Computed values

compound; space group; system; method; remark; result; measured
PdHf2Sb3; P-4m2, no. 115; -; DFT-LDA; -; density of states within about 0.2 eV of the Fermi level 0.517 states/eV per atom; -
ZnNi8; I4/mmm, no. 139; +1% uniaxial strain along [110]; HSE06 hybrid DFT; -; net magnetic moment 0.6 μB per atom; -
AgCo; R-3m, no. 166; -0.8% biaxial strain in the (0001) plane; DFT-LDA; -; "density of states within about 0.2 eV of the Fermi level 1.186 states/eV per atom; mean Fermi velocity 3.110 10⁵ m/s; spin polarisation near the Fermi level -73.89 %; largest spin moment on one atom 1.624 μB; orbital moment of the most magnetic element 0.082 μB; energy relative to the unstrained cell 1.874 meV/atom"; -
ordered Hf0.5Zr0.5Ag4; C2/m, no. 12; +3.6% uniaxial strain along [100], other dimensions held; HSE06 hybrid DFT; -; computed band gap 0.0 eV; -
ordered Cu2MgSi0.5Ge0.5S4; Amm2, no. 38; -; r2SCAN meta-GGA; -; computed band gap 1.4 eV; -
moganite (SiO2); C2/c; -; BKS (force field); doubtful; volume 12 Å³ per atom; volume = 12.67 Å³/atom (298 K, diffraction)
Ga4NAs3; Cm, no. 8; at 2.5 GPa; r2SCAN meta-GGA; -; "longest distance from As to its first shell of neighbours 2.524 Å; change in volume -2.708 %"; -
Al2Co3Mn; Cmmm, no. 65; at 8 GPa; CHGNet 0.3.0 (machine-learned potential); -; volume 11 Å³ per atom; -
SnHf3; Cmcm, no. 63; -; optPBE-vdW; doubtful: it includes the strain energy of another functional's geometry; formation energy -0.2 eV per atom; -
Fe7Sn7F34; C2/m; on the lattice of Fe7Pb7F34; HSE06 hybrid DFT; -; largest spin moment on one atom 4.219 μB; -
Sb2SSeTe; C2/m; -2% biaxial strain in the (100) plane; rev-vdW-DF2; -; "longest distance from Te to its first shell of neighbours 2.988 Å; strain normal to the (100) plane 2.197 %"; -
PbSrH2O2ClBr; P3m1, no. 156; -; HSE06 hybrid DFT; -; volume 20 Å³ per atom; -